First-principles data

Formula, Symmetry, System, Method, Cell volume per atom [Å^3/atom], observed
HfO₂ (hafnium(IV) oxide), P2₁/m, -, r2SCAN+rVV10, 11.5, HfO2 (P21/c): volume = 11.53 Å³/atom (diffraction)
InGaV₂O₆, Pna2₁, -, r2SCAN+U, 11.3, -
CoAgAs, P6̄2m, -, r2SCAN+rVV10, 14.7, -
ordered Zr₀.₅Ti₁.₅C, P3̄m1, -, DFT (r2SCAN), 14.4, -
CmCr₂Si₂C, P4/mmm, -, DFT (r2SCAN), 14.2, -
Lu5Cu3O12, P1, -, r2SCAN+U, 12.4, -
InSnSiN3, Pm, -, r2SCAN+rVV10, 18.3, -
YBiSe₃, P2₁/m, spin polarization neglected, r2SCAN+rVV10, 27.0, -
YCoTiI₇, P1̄, -, r2SCAN+U+rVV10, 36.4, -
Zn₃ZrS₅, Pnma, -, r2SCAN+rVV10, 20.3, -
GeTcO4, I41md, -, hybrid DFT (HSE06), 10.2, -
RuPS, P2₁/c, spin polarization neglected, r2SCAN+rVV10, 15.1, -
Ag₄PtSe₃, P1̄, -, r2SCAN+rVV10, 19.8, -
Mn₂Co₄GeP, I4₁/amd, -, DFT (r2SCAN), 11.2, -
Fr₂AgGaF₆, Fm3̄m, -, HSEsol, 17.2, -
FeCo₇, P6̄m2, -, DFT (r2SCAN), 10.8, -